DFT results

orthorhombic CoNi (space group No. 51) (pressure: 20 GPa) was studied in hybrid DFT (HSE06), where its N(E) within ~0.2 eV of EF equals 0.340 states/eV per atom, its DOS spin polarization near EF equals -43.94 % and its largest local magnetic moment (spin contribution) equals 2.136 μB. In experiments on CoNi (Fm-3m) at ambient pressure, the ordered moment is 1.8 μB (for Co, neutron diffraction).
Within PBEsol+D3(BJ), MgCdHgSe3 (space group C2221) (remark: doubtful: this method may have relaxed the cell to another structure than the given one) is found to have a volume of 26.5 Å^3/atom.
Within DFT (r2SCAN), tetragonal MgTiRh4Zn2 (space group No. 119) is found to have a heat of formation of -0.67 eV atom⁻¹.
Within GLLB-SC, zinc-blende BeTe (+1.2% uniaxial deformation along [110]) is found to have an electron effective mass m* of 0.37 m0.
rhombohedral Ni3Au2Ga2 (space group No. 166) was studied in PET-OMat-S (machine-learned potential), where its volume equals 14.3 Å^3/atom.
Within HISS, Ca2YS3 (space group P-3m1) is found to have a computed electronic band gap of 0.00 eV.
tetragonal Ta3Ir4Ti (space group No. 123) was studied in MACE-MPA-0 (machine-learned potential), where its elastic tensor component C44 equals 94.89 GPa, its Poisson's ratio from the Hill-averaged bulk and shear moduli equals 0.332, its longitudinal wave velocity of the polycrystalline aggregate equals 4.762 km/s, its polycrystalline transverse sound velocity equals 2.388 km/s and its Debye temperature from elastic constants equals 317.9 K.
Within DD-r2SCANH, tetragonal Ac2HfN2S2 (space group No. 139) (+1.5% uniaxial deformation along [001]) is found to have a computed smallest valence-to-conduction band gap at the same k-point of 2.152 eV.
Ti2Au4Cd3 (space group P-3m1) was studied in DFT (r2SCAN), where its heat of formation equals -0.25 eV atom⁻¹.
tetragonal Cs2NiF5 (space group No. 123) was studied in DFT (PBEsol), where its computed electronic band gap equals 0.83 eV.
hexagonal YZnAl (space group No. 194) was studied in DFT (r2SCAN), where its a equals 4.426 angstrom, its unit cell dimension c equals 7.313 angstrom, its volumetric mass density equals 4.853 g/cc, its average nearest-neighbour interatomic distance equals 2.751 angstrom, its shortest Al nearest-neighbour distance equals 2.555 angstrom and its first-shell Al bond distance (max.) equals 2.555 angstrom.
Within r2SCAN+D3(BJ), trigonal La2GeBr2 (space group No. 164) (+2.25% shear deformation between [1-100] and [11-20]) is found to have an E_strained − E_unstrained of 1.220 meV per atom and a stress in shear of 0.530 GPa.
rhombohedral In4Al3Sb7 (space group No. 160) (+3% (0001) biaxial strain, out-of-plane dimension fixed) was studied in MACE-MPA-0 (machine-learned potential), where its E_strained − E_unstrained equals 18.00 meV per atom and its ⟨σ∥⟩ (tension positive) equals 2.692 GPa.
Within HSE06+D3, tetragonal GeBr4 (space group No. 121) (pressure: 4.5 GPa) is found to have a volume of 27.3 Å^3/atom. As measured, GeBr4 (P21/c) at ambient pressure has a volume of 34.68 Å³/atom (93 K, diffraction).
In4SSe5 (space group C2/m) was studied in DFT (PBEsol), where its volume equals 25.0 Å^3/atom.
Within DFT (PBEsol), orthorhombic UCr2 (space group No. 74) is found to have a volume of 14.4 Å^3/atom.